{"compound": "MoN", "space_group": "No. 216", "lab value": "MoN (P63mc): volume = 10.01 Å³/atom (diffraction)", "method": "PBE+rVV10L", "V/N [A^3/atom]": 12.5}